DFT results

Hf3Ti3Ir2 (#155)
functional: PBEsol+SOC
electronic density of states near the Fermi level (within about 0.2 eV): 1.201 states/eV per atom

PdCu4 (#84)
functional: r²SCAN+rVV10
electronic density of states near the Fermi level (within about 0.4 eV): 0.303 states/eV per atom

TaNbW2 (#47), +3% biaxial strain in the (001) plane, other dimensions held
functional: DFT (PBEsol)
electronic density of states near the Fermi level (within about 0.2 eV): 0.767 states/eV per atom
Fermi-surface average of vF: 6.182 10⁵ m/s
energy relative to the unstrained structure: 46.97 meV atom⁻¹
average in-plane normal stress (+ tensile, − compressive): 14.55 GPa

6H-silicon carbide (#186)
functional: TM
electron effective mass m*: 0.52 m_e
experimental value: electron mass = 0.69 m_e (6H)

rhombohedral bismuth telluride (#166), +1.6% uniaxial strain along [0001]
functional: DFT (LDA)
volume per atom: 33.4 A^3/atom
experimental value: unstrained Bi2Te3 (R-3m): volume = 33.87 Å³/atom (diffraction)

Cd2Zn3S3Se2 (#160), +2.4% uniaxial strain along [0001]
functional: DFT (PBEsol)
average lateral strain: -0.683 %

Ca4Zr3O10 (#139), on the lattice of Sr4Zr3O10
functional: DFT (r2SCAN)
median optical transition energy E_med: 7.883 eV

HfPo (F-43m)
functional: RPA@r²SCAN
formation energy from the elements: 0.63 eV per atom

HfCo2P2 (#139)
functional: WC
electronic density of states near the Fermi level (within about 0.2 eV): 0.492 states/eV per atom
spin polarisation near the Fermi level: -9.18 %
largest atomic spin magnetic moment: 0.449 μ_B
MAE per atom (> 0 for easy axis): 0.031 meV atom⁻¹
Ku: 0.404 MJ/m³
orbital moment of the most magnetic element: 0.023 μ_B

C5H13Cl3N2Cd (#4), on the lattice of C5H13Cl3N2Zn
functional: HSE06+D3
theoretical band gap Eg: 5.92 eV

CuAgSb2N4 (#82)
functional: DFT (r2SCAN)
density: 6.808 g/cm³
mean nearest-neighbor separation: 2.065 angstrom
lattice constant a: 4.967 angstrom

NaLi2WO4 (#121)
functional: DFT (PBEsol)
formation energy from the elements: -1.96 eV per atom

CaPtO3 (Cmcm)
functional: DFT (r2SCAN)
volume per atom: 11.5 A^3/atom
experimental value: volume = 11.40 Å³/atom (diffraction)

SrCuSb (#129), on the lattice of SrCuBi
functional: DFT (PBEsol)
remark: doubtful: differences from other cells or methods may come from unequal k-meshes, smearings or other settings
bulk modulus: 37 GPa

Ga3B3As4Sb2 (P3m1)
functional: PET-MAD-S 1.6 (machine-learned potential)
volume per atom: 19.6 A^3/atom

Ba2SiS4 (Ama2), on the lattice of Sr2SiS4
functional: hybrid DFT (HSE06)
theoretical band gap Eg: 4.02 eV

TaAgZn6 (P4/mmm)
functional: DFT (PBEsol)
volume per atom: 14.6 A^3/atom

Zn2PtO4 (#74), Imma order with 46% unlike pairs
functional: DFT (r2SCAN)
density: 8.110 g/cm³
mean nearest-neighbor separation: 1.958 angstrom
lattice constant a: 6.403 angstrom
unit-cell parameter b: 6.472 angstrom
length of lattice vector c: 7.706 angstrom

ReMo2Te6 (#12)
functional: rev-vdW-DF2
remark: doubtful: it includes the strain energy of another functional's geometry
formation energy from the elements: 0.03 eV per atom

Sr2ScBiO6 (#225)
functional: hybrid DFT (HSE06)
volume per atom: 14.0 A^3/atom

SrCa3V2O8 (Amm2)
functional: DFT (r2SCAN)
electronic density of states near the Fermi level (within about 0.4 eV): 0.249 states/eV per atom
spin polarisation near the Fermi level: 93.71 %
largest atomic spin magnetic moment: 1.015 μ_B

Ta7Co6 (R-3m), +3% uniaxial strain along [0001], other dimensions held
functional: EAM (force field)
energy relative to the unstrained structure: 9.637 meV atom⁻¹
uniaxial stress (tension positive): 6.797 GPa

B11 TiAu (#129), +0.8% uniaxial strain along [001]
functional: hybrid DFT (HSE06)
electronic density of states near the Fermi level (within about 0.2 eV): 0.383 states/eV per atom
Fermi-surface average of vF: 5.891 10⁵ m/s

ZnCuAl4O8 (#216), at 4 GPa
functional: DFT (r2SCAN)
volume per atom: 9.2 A^3/atom